DFT results

r²SCAN gives ordered Ga0.75Al0.25P (Cm, no. 8) (biaxially strained by +1% in the (010) plane) a volume of 20.6 Å³ per atom. In experiments on Mg2SiO4 (Fd-3m), the volume is 9.36 Å³/atom (diffraction). PBEsol predicts that Mg2SiO4 (dimagnesium silicate) (Fd-3m, no. 227) has a volume of 9.5 Å³ per atom. PBE predicts that barium zirconium titanium oxide (Ba3ZrTi2O9) (Cmm2, no. 35) has a volume of 13.9 Å³ per atom. PBEsol predicts that Zr2PtNi (P4/mmm) has a volume of 17.1 Å³ per atom. CHGNet 0.3.0 (machine-learned potential) predicts that Ga4PN3 (P-43m, no. 215) has a volume of 14.3 Å³ per atom. SevenNet-0 (machine-learned potential) predicts that rubidium silver indium bromide (RbAgIn2Br8) (P-1, no. 2) (under 2 GPa) has a volume of 30.4 Å³ per atom. PET-OMat-S (machine-learned potential) gives GeSiSb2O (Cc) (-2% uniaxial strain along [001]) a volume of 25.1 Å³ per atom. In the lab, unstrained LiCl (Fm-3m) shows a volume of 17.00 Å³/atom (diffraction). PBEsol predicts that wurtzite lithium chloride (biaxially strained by -2.4% in the (0001) plane) has a volume of 19.6 Å³ per atom. PBEsol gives ordered HgS0.5Se0.5 (Cc, no. 9) a volume of 27.2 Å³ per atom. PBEsol gives ordered CdSe0.5Te0.5 (R-3m, no. 166) a volume of 24.7 Å³ per atom. In the lab, unstrained CoB (Pnma) shows a volume of 7.86 Å³/atom (diffraction). PET-MAD-S 1.6 (machine-learned potential) predicts that CoB (cobalt monoboride) (Pnma, no. 62) (biaxially strained by -0.8% in the (001) plane) has a volume of 7.5 Å³ per atom. When unstrained SrRuO3 (Pnma) is measured, the volume is 12.08 Å³/atom (diffraction). MACE-MPA-0 (machine-learned potential) gives SrRuO3 (I4/mcm) (-1.6% biaxial strain in the (001) plane) a volume of 12.4 Å³ per atom. PBE predicts that LaHF (F-43m, no. 216) (under 12 GPa) has a volume of 14.4 Å³ per atom. PET-OMAD-S (machine-learned potential) gives SnGeSi2O8 (Pm) a volume of 9.3 Å³ per atom. PET-OMAD-S (machine-learned potential) predicts that zinc-blende Si0.5Ge0.5 (biaxially strained by +1.2% in the (110) plane) has a volume of 21.6 Å³ per atom. When TiO2 (P42/mnm) is measured, the volume is 10.39 Å³/atom (300 K, diffraction). PBE gives TiO2(B) (C2/m) a volume of 12.2 Å³ per atom. LDA predicts that Zn8S3Se5 (R3m) has a volume of 20.4 Å³ per atom. PBE predicts that GaSb (gallium(III) antimonide) has a volume of 30.0 Å³ per atom. PET-OMat-S (machine-learned potential) predicts that RuIr (P-6m2) (-1% biaxial strain in the (10-10) plane) has a volume of 14.0 Å³ per atom. When Ag3Sb (Pmm2) is measured, the volume is 18.69 Å³/atom (diffraction). PBEsol gives silver antimonide (Ag3Sb) (P-6m2, no. 187) a volume of 19.2 Å³ per atom. Stillinger-Weber (force field) gives ordered ZnS0.8Se0.2 (I-4m2, no. 119) a volume of 20.4 Å³ per atom. PBEsol gives ZrVCN (P4/mmm, no. 123) (remark: doubtful) a volume of 10.5 Å³ per atom. As measured, unstrained Mg2Pb (Fm-3m) has a volume of 26.38 Å³/atom (293 K, diffraction). EAM (force field) gives Mg2Pb (Fm-3m) (-1.5% biaxial strain in the (001) plane) a volume of 30.7 Å³ per atom. Experimentally, unstrained Ge (Fd-3m) has a volume of 22.64 Å³/atom (298 K, diffraction). PBEsol gives hexagonal-diamond germanium (biaxially strained by +3.6% in the (0001) plane) a volume of 24.4 Å³ per atom.